We ran HSE06 hybrid DFT on Bi(TeO3)I (Pmn21) and found that its average volume per atom is 27.1 Å3/atom. As measured, Bi(TeO3)I (P4/nmm) has a volume of 19.68 Å³/atom (293 K, diffraction).
We ran r²SCAN+rVV10 on a (0001) slab of lead bismuth telluride (Pb2Bi2Te5) (No. 164) and found that its work function Φ is 5.63 eV.
We ran r2SCAN meta-GGA on GaIr2O6 (P321) and found that its E_f is -1.14 eV atom⁻¹.
When the Ga-Al compound GaAl12 (No. 148) (slab: large) is calculated with r2SCAN meta-GGA, the F adsorption energy (r2SCAN) is -1.49 eV.
When the V-W compound VW (No. 227) is calculated with GGA-PBEsol, the density is 13.61 g/cm³, the energy relative to the most stable decomposition products is 1 meV/atom and the electronic density of states at the Fermi level N(EF) is 0.90 per eV per atom.
When the Ba-Pt-Au compound Ba2PtAu2 (No. 12) is calculated with r2SCAN meta-GGA, the E_f is -0.77 eV atom⁻¹.
We ran r²SCAN+rVV10 on the Ba3ScRuAsO4(0 0 1) surface (No. 129) and found that its E_surf is 0.60 J m⁻².
We ran r²SCANh on BiRhTi4Sn14O40 (No. 1) and found that its bandgap calculated with spin–orbit coupling (SOC) is 1.70 eV, its density is 6.67 g/cm³ and its energy relative to the most stable decomposition products is 36 meV/atom.
When La9Ta2PoO21 (No. 1) is calculated with r²SCANh, the E_f is -3.39 eV atom⁻¹.
When BaNiO3 (R-3m) is calculated with r²SCAN+U, harmonic, the lowest optical phonon frequency at Γ from r2SCAN+U (negative if imaginary) is -102 cm⁻¹, the r2SCAN+U maximum zone-center phonon frequency without the nonanalytic correction is 649 cm⁻¹, the min ωph(q) over cell-doubling q (r2SCAN+U, < 0 if imaginary) is -102 cm⁻¹, the frequency of the most unstable phonon mode from r²SCAN+U (negative, or 0 if all modes are stable) is -102 cm⁻¹ and the highest r2SCAN+U phonon frequency is 653 cm⁻¹.
We ran r2SCAN meta-GGA on RbTa8C4Se8 (R3m) and found that its E_f is -0.96 eV atom⁻¹.
We ran r2SCAN meta-GGA on zirconium ruthenium antimonide (Zr6RuSb2) (No. 189) and found that its average volume per atom is 21.8 Å3/atom.
When a (1 0 0) slab of magnesium palladium telluride (MgPdTe) (No. 216) is calculated with RPBE, the Ead of H using RPBE is 0.46 eV.
When potassium copper tungsten oxide (KCu7W8O32) (No. 5) is calculated with r²SCAN+U, the average volume per atom is 11.2 Å3/atom.
We ran r2SCAN meta-GGA on scandium hafnium niobium nitride (Sc3Hf4NbN8) (No. 123) and found that its E_f is -1.97 eV atom⁻¹.
We ran r2SCAN meta-GGA on CaGeSCl (No. 164) and found that its E_f is -1.70 eV atom⁻¹.